{"formula": "CsCO2N5", "sg": "C2/c, No. 15", "xc": "r²SCAN", "mean atomic volume [Å³ per atom]": 15.7, "measured": "volume 15.26 Å³/atom (100 K, diffraction)"}
{"formula": "Ti12Ga3Ge", "sg": "P-6m2, No. 187", "xc": "r²SCAN", "shear modulus [GPa]": 58, "Young modulus [GPa]": 150}